With r2SCAN+rVV10, we obtain for As₂O₅ (space group #92) an enthalpy of formation of -1.26 eV/atom. Experimentally, As2O5 (P212121) has a formation enthalpy of -1.35 eV/atom (291 K). Calculations on CoB₂ (space group #11) with r²SCAN yield a net spin moment of 0.00 μ_B/atom. Calculations on Y₃Ru₄Si₄ (space group #139) with r²SCAN yield a net spin moment of 0.00 μ_B/atom. With r2SCAN+rVV10, we obtain for Bi₃AsSe₃ (space group #11) a compression modulus of 30 GPa. Calculations on the (101̄) ThOs₂P₂ surface (space group #15) with r²SCAN yield a specific surface energy of 1.23 J/m². With r²SCAN, we obtain for WRe (space group P21/m) a shear modulus of elasticity of 160 GPa and a Young's modulus E of 416 GPa. With r²SCAN, we obtain for Cu4CdZnGe2O8 (space group Pbcm) an enthalpy of formation of -1.23 eV/atom. With r²SCAN, we obtain for monoclinic ZrO₂ a compression modulus of 190 GPa. Measurements on it find a bulk modulus of 159 GPa (powder, 298 K, synchrotron X-ray diffraction under hydrostatic pressure). Calculations on La₄O₄N (space group #166) with r2SCAN+rVV10 yield a compression modulus of 129 GPa. Calculations on Y₂O₂(SO₄) (space group #15) with PBEsol ΔSCF, scaled to measurement yield an estimated E_abs (Ce³⁺, lowest 4f→5d) of 3.83 eV. With r2SCAN+rVV10, we obtain for Ta₅Mo₅S₂ (space group #71) an E_exf of 31.0 meV/Å² and an exfoliation energy E_exf (dispersion term omitted) of 6.5 meV/Å². Calculations on Ba₃SiTe₅ (space group #140) with r²SCAN yield a net spin moment of 0.00 μ_B/atom.